At the B3LYP level, NaCl-type HLi (remark: of the electrons alone, at long wavelengths) shows a refraction index of 1.92 and a refractive index anisotropy (Δn) of 0.000. In the lab, it shows a refractive index of 1.9 (prism indices at 436-589 nm extrapolated to infinite wavelength).
According to DFT-LDA, zincblende ClCu [F$\bar{4}$3m] has an elastic stiffness constant C$_{33}$ of 83.7 GPa, an elastic stiffness constant C$_{44}$ of 18.3 GPa and an elastic stiffness constant C$_{66}$ of 18.3 GPa. As measured, ClCu (F-43m) has a C44 of 15.7 GPa (cubic ZnS structure).
At the r2SCAN+D3 level, Ni$_{3}$O$_{6}$Te [R3] shows an a-axis length of 5.089 angstrom and a lattice constant c of 13.712 angstrom. When it is measured, a = 5.103, c = 13.755 Å (diffraction).
At the r2SCAN0 level, O$_{4}$WZn [P2/c] shows an elastic stiffness constant C$_{33}$ of 320 GPa, an elastic stiffness constant C$_{44}$ of 71.8 GPa and an elastic stiffness constant C$_{66}$ of 26.9 GPa.